Computed values

r2SCAN predicts that Fe2Co3Si (iron cobalt silicide) [Cmmm] has a calculated band-gap energy of 0.00 eV.

DD-r2SCANH with spin-orbit coupling predicts that ZnGa2GeN4 [Pmn21] has a calculated band-gap energy of 3.74 eV. In the lab, ZnGa2GeN4 (alloy, P63mc) shows a band gap of 3.02 eV.

an optimally tuned hybrid predicts that AlSiCN [P3m1] has a calculated band-gap energy of 4.90 eV.

HSE06 predicts that double perovskite LiLa2SbO6 has a calculated band-gap energy of 6.07 eV.

r2SCAN predicts that intermetallic Ni3PtAl4 [P4/mmm] has a calculated band-gap energy of 0.00 eV.

HSE06 predicts that K2AgTaS4 [Fddd] has a calculated band-gap energy of 3.41 eV.

HSE06 predicts that Al2Si4O10(O2) [P-1] has a calculated band-gap energy of 5.71 eV.

r2SCAN gives Hf4Zr4N5 [Pmm2] a calculated band-gap energy of 0.00 eV.